With PET-OMat-S (machine-learned potential), we obtain for Cs2CuNbS4 (Fddd, #70) a bulk modulus of 16 GPa.
Calculations on Cu2CoSiO5 (C2/m, #12) with GGA-PBEsol (remark: doubtful: the moment doesn't fit the electron count, so bands are partly filled on this k-mesh) yield a density of states within about 0.4 eV of the Fermi level of 0.485 states/eV per atom, a spin polarisation near the Fermi level of -43.30 % and a largest spin moment on one atom of 2.534 μB.
With optB86b-vdW, we obtain for neutral antisite Pd on the Te sublattice (next to 1 Pd, 2 Pt and 1 Se) in PtPdTe2Se2 (Pc, #7) (24-site supercell, all Δμ = 0 relative to the elemental phases) (remark: doubtful: it includes the strain energy of another functional's geometry) a formation energy of 0.97 eV.
Calculations on a (110) slab of half-Heusler CaAuBi (thickness t = 9.7 Å) with PET-OMAD-S (machine-learned potential) yield a surface energy of 0.68 J/m².
Calculations on a (11-20) slab of AuInBi (P3m1, #156) (thickness t = 9.4 Å) with GGA-PBEsol yield a work function of 4.25 eV.
With GGA-PBEsol, we obtain for NbMoIr4Al2 (P4/mmm, #123) a volume of 14.2 Å³ per atom.
Calculations on cubic BaFeO3 (Pm-3m, #221) with PET-OMat-S (machine-learned potential) yield a volume of 13.1 Å³ per atom. In the lab, BaFeO3 (R3m) shows a volume of 13.08 Å³/atom (293 K, diffraction).
Calculations on a Bi substitutional on Pt in Sr2TiPtO6 (I4/m, #87) (1/4 substitution) with HISS yield a calculated widest gap near the Fermi level of 1.324 eV and a calculated gap between filled and empty levels of 0.000 eV.
With mBEEF, we obtain for In3Ga4P5As2 (R3m, #160) a calculated widest gap near the Fermi level of 0.698 eV and a calculated gap between filled and empty levels of 0.698 eV.
With DFT-LDA, we obtain for a (010) slab of ZrCoSi (P21/m, #11) (thickness t = 5.7 Å) (remark: doubtful: it includes the strain energy of another functional's geometry) a surface energy of 2.77 J/m².
Calculations on a (110) slab of SrSc4Ni5 (P4/mmm, #123) (thickness t = 6.8 Å) with GGA-PBEsol yield a surface energy of 1.24 J/m².
Calculations on a C substitutional on N (next to 3 In and 3 Sc) in ScInN2 (C2/c, #15) (1/16 substitution) with HSEsol (remark: doubtful) yield a net spin moment of the cell of 1 μB.